DFT results

Si$_{8}$GeCSn$_{6}$ (Amm2, No. 38) by GFN1-xTB (tight binding) => volume 23.3 Å^3/atom
FeCoPt (P3m1, No. 156), (11-20) facet, 4.0 Å thick film by PBEsol => surface energy σ 2.39 J m⁻²
SnPbSi$_{2}$ (P3m1, No. 156) by LAK => volume 30.0 Å^3/atom
CoCu (P6$_{3}$/mmc, No. 194) by MEAM (force field) => G$_{H}$ 62.59 GPa, polycrystalline Young's modulus (Hill) 169.8 GPa, elastic constant C$_{11}$ 296.1 GPa, elastic constant C$_{12}$ 152.8 GPa, elastic constant C$_{13}$ 147.9 GPa, elastic constant C$_{33}$ 286.2 GPa
CoPt$_{2}$NiSi$_{2}$ (R3m, No. 160) by MACE-MPA-0 (machine-learned potential) => formation energy from the elements -0.49 eV per atom
HfSiC$_{2}$ (R3m, No. 160), (11-20) facet, 9.8 Å thick film by HSE06@PBE => electron affinity 2.63 eV
CoNi$_{3}$ (P6$_{3}$/mmc, No. 194), (0001) facet, 6.0 Å thick film by LDA => net magnetic moment μ 0.94 μB per atom
ordered Si$_{2.5}$Ge$_{0.5}$N$_{4}$ (Pm, No. 6) by r2SCAN (remark: doubtful: it includes the strain energy of another functional's geometry) => energy relative to the composition-weighted average of Si$_{3}$N$_{4}$ and Ge$_{3}$N$_{4}$ in their P63/m forms 13.43 meV/atom
B2 CoFe, (110) facet, 7.9 Å thick film by PBE => electronic DOS in a window of about ±0.2 eV centered on the Fermi energy 0.668 states/eV per atom, spin polarization P close to the Fermi level -58.50 %, max. atomic spin moment m$_{s}$ 2.841 Bohr magnetons
CsRbTiF6 (P3m1), (11-20) surface, 6.0 Å film by PBEsol => ⟨d$_{NN}$⟩ 2.072 angstrom, vertical distance between the film's topmost and bottommost nuclei 5.133 angstrom, shortest interatomic distance 1.817 angstrom
ordered Si$_{0.75}$Ge$_{0.25}$O$_{2}$ (C2, No. 5), V$_{\mathrm{Si}}$ (q = 0) defect (site 2 of 2), vs. pure elements, 24 atoms/cell by PBE+D3(BJ) => E$_{f}$ 14.69 eV
Hf3Ti3C2N4 (Cm) by optB88-vdW => electronic DOS in a window of about ±0.4 eV centered on the Fermi energy 0.308 states/eV per atom
bismuth oxytelluride (Bi$_{2}$O$_{2}$Te) (I4/mmm, No. 139), (100) facet, 7.9 Å thick film by PBE => electron affinity 3.47 eV
TiTaSi4 (P21/m), (010) surface, 3.6 Å film by RPBE => electronic DOS in a window of about ±0.2 eV centered on the Fermi energy 0.556 states/eV per atom
Co$_{3}$NiSiGe (Pm, No. 6) by WC => electronic DOS in a window of about ±0.4 eV centered on the Fermi energy 0.895 states/eV per atom, spin polarization P close to the Fermi level -26.79 %, max. atomic spin moment m$_{s}$ 0.702 Bohr magnetons
stishovite (SiO2) (P42/mnm) by HSE06@PBE => calculated energy gap 7.85 eV; vs lab value: optical gap = 8.75 eV (single crystal, 290 K, optical absorption threshold)
SnPtSe$_{4}$ (P2/m, No. 10), 2D form, 2 layers thick by PBE+D3(BJ) => energy of cleavage 0.50 J m⁻²
HfZrNiP (P2$_{1}$/m, No. 11), (010) facet, 3.6 Å thick film by PBEsol => work function 3.64 eV
TaNb2CN2 (P3m1), neutral Ta vacancy, 24-atom cell, from the pure elements by PET-OMAD-S (machine-learned potential) => E$_{f}$ 4.64 eV
NbMnGe$_{4}$, (100) surface slab, t$_{film}$ ≈ 8 Å, surface ∥ parent {001}_tet, Sn replacing the outermost Ge by PBE => ⟨d$_{NN}$⟩ 2.678 angstrom, vertical distance between the top and bottom atoms 7.880 angstrom, substituent–host NN distance in the slab 2.969 angstrom
WMoGeSi$_{3}$ (P4mm, No. 99), V$_{\mathrm{Si}}$ (q = 0) defect (next to 1 Ge, 1 Mo, 4 Si and 4 W), 24-atom simulation cell by r2SCAN => electronic DOS in a window of about ±0.4 eV centered on the Fermi energy 0.312 states/eV per atom
Hf$_{3}$SSe$_{5}$ (R3, No. 146) by rSCAN => hole conductivity effective mass (directional harmonic mean) 0.346 m_e
InGaAlAs3 (Imm2) by PBE0@PBE => calculated energy gap 1.81 eV
ordered Ta$_{0.25}$Nb$_{0.75}$ (Fm-3m, No. 225), (110) facet, 7.0 Å thick film by PET-OMat-S (machine-learned potential) => surface energy σ 2.07 J m⁻²